DFT results

TaScPb2O6 in P4/mmm, tetragonal / DFT (r2SCAN) / volume: 13.5 Å³ per atom
Al2K2Se3S in P1, triclinic / WC / volume: 32.9 Å³ per atom
fluorite-type PtSn2 in Fm-3m, -2.4% biaxial strain in the (110) plane / OFR2 / volume: 22.0 Å³ per atom [experiment: unstrained PtSn2 (Fm-3m): volume 22.25 Å³/atom (diffraction)]
CsCl-type AlRu, +0.5% biaxial strain parallel to (110) / DFT (LDA) / volume: 13.1 Å³ per atom [experiment: unstrained AlRu (Pm-3m): volume 13.39 Å³/atom (diffraction)]
BiCu2Hg in Pmmn, orthorhombic / DFT (r2SCAN) / volume: 19.7 Å³ per atom
GaBNSb in P3m1, trigonal, +2.4% biaxial strain parallel to (0001) / DFT (PBEsol) / volume: 15.6 Å³ per atom
HgTe in P42/mnm, tetragonal, +0.5% biaxial strain parallel to (001) / r2SCAN+rVV10 / volume: 37.2 Å³ per atom [experiment: unstrained HgTe (F-43m): volume 33.70 Å³/atom (diffraction)]
CdCa2P2 in P3m1, trigonal / DFT (r2SCAN) / volume: 24.4 Å³ per atom [experiment: CdCa2P2 (Cmc21): volume 23.95 Å³/atom (296 K, diffraction)]
Ni2PdPtSi2 in P4mm, tetragonal / hybrid DFT (HSE06) / volume: 12.5 Å³ per atom
PbBr3 in C2/m, monoclinic / DFT (LDA) / volume: 31.2 Å³ per atom
Ga3Ca in Pm-3m, cubic / DFT (LDA) / volume: 18.5 Å³ per atom
Pd2Nb in Fmmm, orthorhombic / DFT (r2SCAN) / volume: 15.9 Å³ per atom